YScInN₃ (yttrium scandium indium nitride) (space group #6)
functional: MACE-MPA-0 (machine-learned potential)
bulk modulus B_0: 158 GPa

Ir3RhAl4 (space group Im-3m)
functional: GGA-PBE
bulk modulus B_0: 222 GPa

fluorite-type PtGa2 (space group Fm-3m)
functional: GGA-PBE
bulk modulus B_0: 111 GPa

TiSnSi2O8 (space group Immm)
functional: GGA-PBEsol
bulk modulus B_0: 248 GPa

BaSrGa4 (space group Pmmm)
functional: MACE-MPA-0 (machine-learned potential)
bulk modulus B_0: 36 GPa

Ni-Cu compound NiCu₇ (space group #12)
functional: EAM (force field)
bulk modulus B_0: 146 GPa

zinc-blende gallium nitride (space group #216), under an applied pressure of 4 GPa
functional: PBE+D3(BJ)
bulk modulus B_0: 195 GPa
experimental value: GaN (hexagonal, P63mc) at ambient pressure: bulk modulus = 188 GPa

In₂GaAlO₆ (indium gallium aluminum oxide) (space group #8)
functional: MACE-MPA-0+D3(BJ) (machine-learned potential)
bulk modulus B_0: 105 GPa

rock-salt indium nitride
functional: MACE-MPA-0 (machine-learned potential)
bulk modulus B_0: 170 GPa
experimental value: bulk modulus = 170 GPa

B₂NP (space group #46)
functional: PET-MAD-S 1.6 (machine-learned potential)
bulk modulus B_0: 225 GPa

ordered ZnSe₀.₅Te₀.₅ (space group #115)
functional: GGA-PBE
bulk modulus B_0: 51 GPa

Ba₂ZrRuO₆ (barium zirconium ruthenium oxide) (space group #123)
functional: SevenNet-0 (machine-learned potential)
bulk modulus B_0: 149 GPa

W-Mn-Fe compound WMnFe₄ (space group #186)
functional: SevenNet-0 (machine-learned potential)
bulk modulus B_0: 191 GPa

InAsAlN₃ (space group #4)
functional: PET-OMat-S+D3(BJ) (machine-learned potential)
bulk modulus B_0: 127 GPa

Li-Ir-In compound LiIrIn₂ (space group #225)
functional: GGA-PBEsol
bulk modulus B_0: 119 GPa

InAlSb2 (space group P3m1)
functional: MACE-MPA-0 (machine-learned potential)
bulk modulus B_0: 44 GPa